Q: What does GGA-PBEsol give for ScAlO3 (R32, rhombohedral)?
A: The mean atomic volume is 10.1 A^3/atom.
As measured, ScAlO3 (Pnma) has a volume of 9.30 Å³/atom (293 K, diffraction).

Task: estimate the LDA result for Si2N2O (Cmc21) (-2.4% uniaxial strain along [100]).
Answer: frequency of the lowest Γ-point optical mode (negative values denote imaginary frequencies) 175.4 cm-1, mean electronic dielectric constant ε_∞ 3.376 and isotropically averaged refractive index n(λ → ∞) 1.837
In the lab, unstrained Si2N2O (Cmc21) shows a refractive index of 1.855 (at 589 nm, middle principal value).

Q: What does r²SCAN give for K2AgSbS4 (Fddd, orthorhombic)?
A: The formation energy is -0.74 eV atom⁻¹.

Q: What does GGA-PBEsol give for Mg2LaTe3F (P-6m2, hexagonal)?
A: The harmonic mean of the directional hole effective masses is 0.423 m_e, the Hill shear modulus is 31.19 GPa, the VRH Young's modulus is 79.83 GPa, the second-order elastic constant C11 is 109.0 GPa and the second-order elastic constant C12 is 48.16 GPa.

Task: estimate the GGA-PBEsol result for Sr2CoVO6 (P4/mmm, tetragonal).
Answer: mass density 5.784 g/cm³, ⟨d_NN⟩ 2.026 Å, a 3.808 Å, lattice parameter c 7.544 Å and average distance from the Co site to its 6 nearest neighbors 1.915 Å

Q: What does GGA-PBE give for Sn2CSi5 (Cm, monoclinic)?
A: The mass density is 3.932 g/cm³, the ⟨d_NN⟩ is 2.204 Å, the a is 7.829 Å, the unit cell dimension b is 7.846 Å, the lattice parameter c is 5.366 Å and the cell angle beta (conventional cell) is 92.52 °.

Task: estimate the PET-MAD-S 1.6 (machine-learned potential) result for ordered Ge1.5Sn1.5N4 (Imm2, orthorhombic).
Answer: mean atomic volume 11.6 A^3/atom

Task: estimate the LAK result for AgInPCl (P3m1).
Answer: harmonic mean of the directional hole effective masses 0.297 m_e

Task: estimate the LDA (VWN) result for PtCo3SnS2 (R-3m, rhombohedral).
Answer: max. atomic spin moment m_s 0.706 μ_B

Q: What does EAM (force field) give for ordered W0.5Mo0.5 (Cmmm, orthorhombic) (-0.75% biaxial strain in the (010) plane)?
A: The mean atomic volume is 15.7 A^3/atom.

Q: What does GGA-PBE give for H4NF (P6_3mc, hexagonal) (+4.5% shear strain between [1-100] and [0001])?
A: The ε(0) is 4.0.

Q: What does PBE+rVV10L give for CdZnTe2 (R3m) (-2% biaxial strain in the (0001) plane)?
A: The harmonic mean of the directional hole effective masses is 0.154 m_e.

Task: estimate the GFN1-xTB (tight binding) result for CoNi3Si8 (Pmmm, orthorhombic) (+0.75% biaxial strain in the (001) plane).
Answer: mean atomic volume 14.7 A^3/atom

Task: estimate the SCAN result for MnBiS2Cl (C2/m, monoclinic) (+3% biaxial strain in the (001) plane, other dimensions held).
Answer: max. atomic spin moment m_s 4.501 μ_B

Q: What does PET-MAD-S 1.6 (machine-learned potential) give for Rb3Cl2Br (P-6m2, hexagonal)?
A: The bulk modulus B_0 is 15 GPa.

Q: What does PBE+D3(BJ) give for ZnSnN2 (P-6m2, hexagonal)?
A: The mean atomic volume is 14.9 A^3/atom.

Task: estimate the HSE06@PBE result for Zr5SiN8 (F-43m, cubic).
Answer: theoretical energy band gap 1.94 eV

Task: estimate the GGA-PBE result for Pb8SSe4Te3 (P3m1).
Answer: mean atomic volume 39.6 A^3/atom

Q: What does PET-OMat-S (machine-learned potential) give for ZrPtSi2 (Pmn2_1, orthorhombic) (+2.4% biaxial strain in the (010) plane)?
A: The ΔE vs. the undeformed cell is 13.36 meV per atom and the avg. in-plane stress (+ = tension) is 5.339 GPa.

Task: estimate the LDA result for ordered KTa0.5Nb0.5O3 (R3m, rhombohedral) (-2.25% biaxial strain in the (0001) plane).
Answer: a 5.455 Å, lattice parameter c 13.94 Å and mass density 6.214 g/cm³

Task: estimate the GGA-PBEsol result for InGa2N3 (P3m1, trigonal).
Answer: mean atomic volume 12.9 A^3/atom

Task: estimate the GGA-PBEsol result for CdI2-type RhTe2 (-2.4% biaxial strain in the (0001) plane).
Answer: out-of-plane strain ε_⊥ for the (0001) orientation 2.823 %

Q: What does LDA give for V6CuNi (Pm-3, cubic)?
A: The formation energy is -0.07 eV atom⁻¹.

Q: What does HSE give for sphalerite-type CdTe (+3% biaxial strain in the (111) plane, other dimensions held)?
A: The theoretical energy band gap is 1.13 eV.
In experiments on unstrained CdTe (F-43m), the band gap is 1.56 eV (0 K).

Task: estimate the GGA-PBE result for half-Heusler LaPtBi (F-43m).
Answer: theoretical energy band gap 0.00 eV

Task: estimate the PBEsol+D3 result for ordered In0.5Al0.25Ga0.25As (Pm, monoclinic) (+2.25% biaxial strain in the (010) plane).
Answer: ΔE vs. the undeformed cell 9.652 meV per atom and avg. in-plane stress (+ = tension) 2.611 GPa

Q: What does r2SCAN+D3(BJ)-ATM+SOC give for NaCl-type InSe?
A: The mean atomic volume is 24.8 A^3/atom.

Task: estimate the revTPSS result for KCaCO3F (P-6m2) (+2% biaxial strain in the (0001) plane) (remark: doubtful).
Answer: harmonic mean of the directional hole effective masses 1.571 m_e

Task: estimate the HSE result for SiGe3 (P-4m2).
Answer: theoretical energy band gap 0.97 eV

Task: estimate the GGA-PBE result for ordered Ta0.25Nb0.75N (Pmm2, orthorhombic) (-3% uniaxial strain along [010]).
Answer: a 2.927 Å, unit cell dimension b 2.825 Å, lattice parameter c 10.38 Å, mass density 9.975 g/cm³, ⟨d_NN⟩ 2.205 Å and shortest Ta–neighbor distance in the first coordination shell 2.200 Å

Q: What does CHGNet 0.3.0 (machine-learned potential) give for MgFe2O4 (Fd-3m, cubic) (remark: not the ground state)?
A: The longitudinal wave velocity of the polycrystalline aggregate is 6.252 km s⁻¹, the transverse sound velocity v_t of the polycrystalline aggregate is 3.165 km s⁻¹ and the elastic Debye temperature θ_D is 472.9 K.

Task: estimate the r2SCAN+D4 result for ordered In0.75Al0.25N (Pm, monoclinic) (-1.5% biaxial strain in the (100) plane).
Answer: theoretical min. direct gap 0.722 eV